Computed values

DSH run on CdTiO3 [Pmc21], neutral O vacancy (site 3 of 4), 40-atom cell (remark: doubtful) finished: computed largest spacing between adjacent energy levels near the Fermi level = 2.088 eV; vs experiment: undoped CdTiO3 (Pnma): band gap = 2.8 eV (powder, diffuse reflectance)
HSE06+D3(BJ) run on monoclinic TiCl3 (titanous chloride) [C2/c], neutral V_Cl defect (site 3 of 3), 32-atom cell finished: computed largest spacing between adjacent energy levels near the Fermi level = 0.907 eV, computed highest occupied to lowest unoccupied eigenvalue gap = 0.907 eV, total magnetization of the cell = 9 Bohr magnetons, largest local spin magnetic moment μ_spin = 1.215 Bohr magnetons
GGA-PBEsol run on monoclinic ordered Ga0.8Al0.2As [Cm], Ge_Ga defect (site 2 of 2), 1 in 12 finished: computed largest spacing between adjacent energy levels near the Fermi level = 0.397 eV, computed highest occupied to lowest unoccupied eigenvalue gap = 0.000 eV; vs experiment: Ga0.8Al0.2As (alloy, F-43m): band gap = 1.76 eV (film, low temperature, -400 mV bias, photocurrent onset)
r²SCAN run on monoclinic Ba2 Br2 Hg1 O2 [C2/m], S_Br defect, 1 in 8 finished: computed largest spacing between adjacent energy levels near the Fermi level = 2.351 eV, computed highest occupied to lowest unoccupied eigenvalue gap = 1.003 eV
DSH run on tetragonal Ga2 N4 Sn1 Zn1 [I-4], neutral O_i defect, 40-atom cell finished: computed largest spacing between adjacent energy levels near the Fermi level = 2.205 eV, computed highest occupied to lowest unoccupied eigenvalue gap = 2.205 eV
HSE run on trigonal Al4 Ga1 In3 N8 [P3m1], neutral V_N defect (site 4 of 8), 48-atom cell finished: computed largest spacing between adjacent energy levels near the Fermi level = 0.668 eV, computed highest occupied to lowest unoccupied eigenvalue gap = 0.614 eV, total magnetization of the cell = 1 Bohr magnetons, largest local spin magnetic moment μ_spin = 0.072 Bohr magnetons
TASK run on tausonite (strontium titanium oxide) finished: computed largest spacing between adjacent energy levels near the Fermi level = 2.702 eV, computed highest occupied to lowest unoccupied eigenvalue gap = 2.702 eV; vs experiment: band gap = 3.25 eV (perovskite, ellipsometry)
HSE run on MgBi4O8 [P-1] finished: computed largest spacing between adjacent energy levels near the Fermi level = 1.994 eV, computed highest occupied to lowest unoccupied eigenvalue gap = 1.994 eV
DD-PBE0 run on MgZn6O7 [R3m], neutral O vacancy (site 5 of 7), 42-atom cell finished: computed largest spacing between adjacent energy levels near the Fermi level = 2.700 eV, computed highest occupied to lowest unoccupied eigenvalue gap = 2.700 eV
GGA-PBEsol run on monoclinic As1 Ga6 P4 Sb1 [Pm], neutral Sb_P defect (site 1 of 4), 24-atom cell finished: computed largest spacing between adjacent energy levels near the Fermi level = 0.275 eV, computed highest occupied to lowest unoccupied eigenvalue gap = 0.275 eV
TM run on tetragonal Ge2 La1 O8 Ta1 [I-4], Al_Ge defect (site 1 of 2), 1 in 4 finished: computed largest spacing between adjacent energy levels near the Fermi level = 2.972 eV, computed highest occupied to lowest unoccupied eigenvalue gap = 0.000 eV
SCAN+rVV10 run on rhombohedral Al2 Ga2 N1 P3 [R3m] finished: computed largest spacing between adjacent energy levels near the Fermi level = 0.341 eV, computed highest occupied to lowest unoccupied eigenvalue gap = 0.341 eV
r²SCAN+D3(BJ) run on chalcopyrite CuBS2, As_Cu defect, 1 in 10 finished: computed largest spacing between adjacent energy levels near the Fermi level = 0.952 eV, computed highest occupied to lowest unoccupied eigenvalue gap = 0.952 eV; vs experiment: CuBS2 (I-42d): optical gap = 3.61 eV (at an unstated temperature, by diffuse reflectance, on a powder)
r²SCAN run on monoclinic As4 Ga8 P1 Sb3 [Cm] finished: computed largest spacing between adjacent energy levels near the Fermi level = 0.320 eV, computed highest occupied to lowest unoccupied eigenvalue gap = 0.320 eV
HSE run on CdZn5O6 [C2/m], neutral O vacancy (next to 1 Cd and 5 Zn), 24-atom cell finished: computed largest spacing between adjacent energy levels near the Fermi level = 1.456 eV, computed highest occupied to lowest unoccupied eigenvalue gap = 1.456 eV
evGW0@PBEsol run on PbGe2Br6 [R-3m], neutral Ge-on-Pb antisite, 36-atom cell (remark: doubtful: the cells may differ in a second way, such as a distortion that only some of them made, so their differences needn't come from the stated change) finished: computed largest spacing between adjacent energy levels near the Fermi level = 3.223 eV, computed highest occupied to lowest unoccupied eigenvalue gap = 3.223 eV
r²SCANh run on triclinic Ba1 P10 Si7 [P1], Ge_P defect (site 3 of 10), 1 in 20 finished: computed largest spacing between adjacent energy levels near the Fermi level = 0.956 eV, computed highest occupied to lowest unoccupied eigenvalue gap = 0.956 eV, total magnetization of the cell = 1 Bohr magnetons, largest local spin magnetic moment μ_spin = 0.299 Bohr magnetons
GGA-PBEsol run on Be2La2O5 [C2/c], S substituting for O (site 3 of 4), 1 in 20 finished: computed largest spacing between adjacent energy levels near the Fermi level = 3.386 eV, computed highest occupied to lowest unoccupied eigenvalue gap = 3.386 eV
SCAN+rVV10 run on rhombohedral H4 La2 Te1 [R-3m], P_Te defect, 25% P finished: computed largest spacing between adjacent energy levels near the Fermi level = 1.823 eV, computed highest occupied to lowest unoccupied eigenvalue gap = 0.000 eV
optPBE-vdW run on monoclinic Al3 Ga1 In1 N5 [Cm] finished: computed largest spacing between adjacent energy levels near the Fermi level = 2.006 eV, computed highest occupied to lowest unoccupied eigenvalue gap = 2.006 eV
HISS run on cubic K4 Nb1 O12 Ta3 [Im-3m] finished: computed largest spacing between adjacent energy levels near the Fermi level = 4.130 eV, computed highest occupied to lowest unoccupied eigenvalue gap = 4.130 eV
HSE run on rhombohedral F3 O3 Rb3 W1 [R3], N_O defect, 1 in 9 finished: computed largest spacing between adjacent energy levels near the Fermi level = 2.706 eV, computed highest occupied to lowest unoccupied eigenvalue gap = 2.111 eV, total magnetization of the cell = 1 Bohr magnetons
HSE06+D3(BJ) run on trigonal Hf2 Se10 Ti1 Zr2 [P3m1], neutral O_i defect, 45-atom cell finished: computed largest spacing between adjacent energy levels near the Fermi level = 0.654 eV, computed highest occupied to lowest unoccupied eigenvalue gap = 0.654 eV
HSE run on perovskite zinc metagermanate [Pnma], Se_Zn defect, 1 in 8 finished: computed largest spacing between adjacent energy levels near the Fermi level = 2.065 eV, computed highest occupied to lowest unoccupied eigenvalue gap = 1.459 eV